| crystal | symmetry | system | experiment | functional | remark | result |
|---|---|---|---|---|---|---|
| triclinic Cu3NiIr2Co2 | P1 | 2:2 superlattice | - | DFT (PBE) | - | DOS within ~0.4 eV of E_F 1.105 states/eV per atom; spin polarisation of the electronic states near the Fermi level -37.28 %; maximum local spin moment 1.832 μB |
| molybdenum disulphide | - | two-dimensional crystal, untwisted bilayer, S facing a hollow of the other layer | - | HSE06 hybrid DFT | doubtful | valence band maximum below the vacuum level 5.77 eV |
| monoclinic CaSrN | P2/c | 2:2 superlattice | - | r2SCAN meta-GGA | - | formation energy -0.80 eV per atom |
| monoclinic Mo4NbTaTi2 | P2_1/m | 2:2 superlattice | - | DFT (PBE) | - | crystal density 9.520 g/cm^3; nearest-neighbor distance averaged over all atoms 2.720 Å; a-axis length 2.826 Å; b 8.823 Å; c-axis lattice parameter 10.61 Å; β (conventional cell) 96.69 ° |
| orthorhombic NbZrCN | Pmmm | 3:3 superlattice | - | DFT (PBE) | - | DOS within ~0.4 eV of E_F 0.382 states/eV per atom |
| B2 AuMg | - | - | - | MS2 | - | DOS within ~0.4 eV of E_F 0.272 states/eV per atom |
| cadmium chloride | - | two-dimensional crystal, parallel bilayer, Cl-on-Cd stacking | - | DFT-LDA | - | electron affinity χ 4.32 eV |
| monoclinic CuLiClBr | Pm | 1:1 superlattice | - | HSE06 hybrid DFT | - | calculated E_g 2.56 eV |
| γ-titanium aluminide | P4/mmm | 1:1 superlattice | - | PET-OMAD-S (machine-learned potential) | - | average volume per atom 15.8 A^3/atom |
| tetragonal Sn6SiGe | P-4m2 | 1:1 superlattice | - | DFT (PBEsol) | - | calculated E_g 0.00 eV |
| sodium chloride | - | - | formation enthalpy -411 kJ/mol (298 K, thermochemical table) | DFT (PBE) | - | formation energy -1.90 eV per atom |
| orthorhombic silicon disulfide | Ibam | - | - | PBE+D3(BJ) | - | ε_s 5.5 |